Computed values

Task: estimate the PBE0@PBE result for K3TaO8 (space group I-42m, #121).
Answer: computed Eg^dir 6.551 eV

Q: What does DD-r2SCANH give for Cs2PtF2Br2 (space group Pmm2)?
A: The computed Eg^dir is 5.644 eV.

Q: What does GGA-PBEsol give for In2BP3 (space group I-4m2, #119) (+1.5% uniaxial deformation along [001])?
A: The computed Eg^dir is 0.287 eV.

Task: estimate the HSE result for Ga2AlN3 (space group I-4m2, #119) (under biaxial strain of -1.5% in the (110) plane).
Answer: computed Eg^dir 3.820 eV
In the lab, Ga2AlN3 (alloy, P63mc) shows a band gap of 4.09 eV (film, photoluminescence peak).

Task: estimate the r²SCAN result for Ag4TiTe4 (space group I-42m) (-3% biaxial strain in the (110) plane).
Answer: computed Eg^dir 1.328 eV

Task: estimate the MS-B86bl result for NaPtPS4 (space group I4/mcm, #140) (external pressure of 0.5 GPa).
Answer: computed Eg^dir 1.915 eV

Q: What does DD-r2SCANH give for AlB2N2P (space group I-4m2, #119) (external pressure of 20 GPa)?
A: The computed Eg^dir is 2.255 eV.

Q: What does r2SCANh give for RbNbSe3 (space group Cmc21, #36)?
A: The computed Eg^dir is 0.536 eV.

Q: What does M05-2X give for ordered Sn0.5Si0.5PbO4 (space group C2/m, #12) (in the unit cell of SnGe2SiO8)?
A: The computed Eg^dir is 7.667 eV.

Q: What does HSE give for ZnBeSe2 (space group I-42d, #122) (+3% [110]/[001] shear strain)?
A: The computed Eg^dir is 3.513 eV.

Task: estimate the r²SCAN result for K2SiH6 (space group Fm-3m).
Answer: computed Eg^dir 2.964 eV

Q: What does GW (G0W0 from r2SCAN) give for Cs2TlVSe4 (space group I-42m, #121) (external pressure of 2 GPa)?
A: The computed Eg^dir is 3.001 eV.

Q: What does r2SCAN+D3(BJ) give for ordered SnS0.25Se1.75 (space group P3m1, #156)?
A: The computed Eg^dir is 1.224 eV.

Q: What does HSE give for Mg2Cd2ZnSe5 (space group I-4m2)?
A: The computed Eg^dir is 2.322 eV.

Q: What does LC-ωPBE give for In2Al5As4Sb3 (space group R3m, #160)?
A: The computed Eg^dir is 4.867 eV.

Q: What does r2SCAN+rVV10 give for YHf2NbO8 (space group I-4, #82)?
A: The computed Eg^dir is 3.925 eV.

Task: estimate the AM05 result for Nowotny–Juza lithium zinc phosphide.
Answer: computed Eg^dir 1.716 eV

Q: What does B1WC give for Cs2Cd2SPo2 (space group C2/m, #12) (+2% uniaxial deformation along [001])?
A: The computed Eg^dir is 1.774 eV.

Task: estimate the r²SCAN result for SnGeSi4 (space group I-4m2, #119) (under biaxial strain of -2.25% in the (001) plane).
Answer: computed Eg^dir 0.525 eV

Task: estimate the B3PW91 result for In6As5Sb (space group Pmm2, #25) (remark: doubtful).
Answer: computed Eg^dir 0.554 eV

Q: What does optB88-vdW give for HfZr4S3Se7 (space group P3m1)?
A: The computed Eg^dir is 0.900 eV.

Q: What does r²SCAN give for SrS (strontium sulfide) (space group R3m, #160)?
A: The computed Eg^dir is 3.464 eV.
Experimentally, SrS (NaCl type, Fm-3m) has a smallest direct gap of 4.83 eV (single crystal, 2 K, direct gap at X point).

Q: What does TASK give for MgZrN2 (space group Pnma, #62) (in the unit cell of MgTiN2)?
A: The computed Eg^dir is 2.073 eV.

Q: What does HSE give for Tl2HgSiSe4 (space group I-42m, #121) (+1.2% [110]/[001] shear strain)?
A: The computed Eg^dir is 1.470 eV, the energy difference ΔE with respect to the unstrained lattice is 0.077 meV/atom and the σ_shear is 0.064 GPa.

Task: estimate the HSE result for wurtzite aluminum phosphide (under biaxial strain of +2% in the (0001) plane).
Answer: computed Eg^dir 2.871 eV
Experimentally, unstrained AlP (zincblende, F-43m) has a smallest direct gap of 3.62 eV (300 K, excitonic gap, photoluminescence).

Task: estimate the r2SCANh result for TiSi4C5 (space group I-4, #82) (under biaxial strain of +3.6% in the (001) plane).
Answer: computed Eg^dir 2.983 eV

Q: What does HSE give for GaAl4N2P3 (space group I-4m2, #119) (+1.6% biaxial strain parallel to (001), zero out-of-plane strain)?
A: The computed Eg^dir is 0.690 eV, the energy difference ΔE with respect to the unstrained lattice is 7.018 meV/atom and the direction-averaged in-plane stress σip (positive for tension) is 4.324 GPa.

Q: What does TASK give for In2AlAs3 (space group Imm2, #44) (in the unit cell of In2AlP3)?
A: The computed Eg^dir is 2.159 eV.

Task: estimate the DD-r2SCANH result for BSe (boron monoselenide) (space group R-3m, #166) (under biaxial strain of +0.8% in the (0001) plane).
Answer: computed Eg^dir 4.000 eV

Task: estimate the r²SCAN result for InAl2AsSb2 (space group P3m1, #156).
Answer: computed Eg^dir 0.211 eV

Task: estimate the DFT-LDA result for Ag2ZnSiS2Se2 (space group Fmm2, #42) (in the unit cell of Ag2CdSiS2Se2).
Answer: computed Eg^dir 0.260 eV

Task: estimate the evGW@r2SCAN result for Ga2AlBSb4 (space group P-42m, #111).
Answer: computed Eg^dir 0.899 eV